DFT results

| compound | space group | system | functional | remark | result | measured |
|---|---|---|---|---|---|---|
| shandite Ni3Sn2S2 | - | - | DFT-PBE | doubtful | electronic density of states near the Fermi level (within about 0.4 eV) 0.473 states/eV per atom | - |
| B1 CaSe(001) | - | 8.8 Å thin film | HSE06@PBE | - | electron affinity 1.90 eV | CaSe (Fm-3m): electron affinity = 2.32 eV (temperature dependence of conductivity and thermionic emission) |
| YSc2In2N5 | R-3m | neutral interstitial Cu (Cu_{i}), supercell of 30 atoms | DFT-PBEsol | - | maximum host-atom displacement 0.404 Å | - |
| Mo2S3Te | P3m1 | neutral Mo vacancy (next to 3 S and 3 Te), 24-atom cell, from the pure elements | rev-vdW-DF2 | - | defect formation enthalpy ΔH_f 3.75 eV | - |
| Heusler MnNi2Ge | Fm-3m | (110) surface, 8.1 Å film | DFT-PBEsol | - | net magnetic moment μ 1.05 μ_B/atom | - |
| NaLiNb2O6 | R3 | neutral missing Li atom (V_{Li}), supercell of 40 atoms | DFT-PBE | - | average outward breathing displacement of the defect's nearest neighbours 0.120 Å; maximum host-atom displacement 0.159 Å | - |
| CdZnW2O8 | P2 | F replacing O (F_{O}) (site 2 of 4), doped with 6.25% fluorine | DFT-PBE | doubtful: the moment doesn't fit the electron count, so bands are partly filled on this k-mesh | computed largest energy gap near the Fermi level 2.906 eV; computed ε(lowest unoccupied) − ε(highest occupied) 0.000 eV | - |
| AlGa2As3 | I-4m2 | neutral Al-on-Ga antisite (Al_{Ga}), 54-atom supercell, referenced to the pure elements | DFT-r2SCAN | doubtful: it includes the strain energy of another functional's geometry | defect formation enthalpy ΔH_f -0.36 eV | - |